Calculated properties

Crystal & Symmetry & System & Theory & Volume per atom [Å3/atom] & experiment \\
\hline
Ru$_{2}$AlSi & Fm-3m & - & SevenNet-l3i5 (machine-learned potential) & 13 & - \\
Zr$_{2}$Mo$_{2}$CN & P2/m & - & r²SCAN+D3(BJ) & 14 & - \\
r-BN & R3m & - & DFT (LDA) & 9 & BN (F-43m): volume = 5.91 Å³/atom (diffraction) \\
ZrCu2Si2 & Fmmm & - & DFT-HSE06 & 14 & - \\
InAl$_{2}$PAs$_{2}$ & Imm2 & at a pressure of 4 GPa & DFT-r2SCAN & 23 & - \\
LuWN$_{3}$ & P2$_{1}$/m & - & PET-MAD-S 1.6 (machine-learned potential) & 15 & - \\
LaLu2Ag & P4mm & - & optPBE-vdW & 28 & - \\
HfNb$_{2}$N & P4/nmm & (001) plane strained biaxially by +3% & DFT-PBEsol & 15 & - \\